First-principles data

δ-NbN was studied in DFT (PBEsol), where its shear modulus (Hill average) equals 136.0 GPa, its Young's modulus (Hill average) equals 359.4 GPa, its elastic constant C11 equals 712.3 GPa, its elastic constant C12 equals 146.3 GPa, its elastic constant C44 equals 79.24 GPa and its Poisson's ratio (Hill average) equals 0.321. When NbN (Fm-3m) is measured, the shear modulus is 165 GPa (Voigt average of elastic constants measured by neutron scattering), the Young's modulus is 360 GPa (cubic, 298 K), the C11 is 608 GPa (295 K, neutron scattering), the C12 is 134 GPa (295 K, neutron scattering), the C44 is 117 GPa (295 K, neutron scattering) and the Poisson's ratio is 0.26 (sound velocity).
Within r2SCAN+rVV10, moncheite (PtTe<sub>2</sub>) is found to have a volume of 25.0 Å³/atom. As measured, it has a volume of 24.43 Å³/atom (diffraction).
Au1 C2 Cr1 O6 in R-3 was studied in WC, where its largest spin moment on one atom equals 2.718 μB.
Within DFT (r2SCAN), a sheet of TaNbO2Se2 is found to have an ionization energy of 6.18 eV.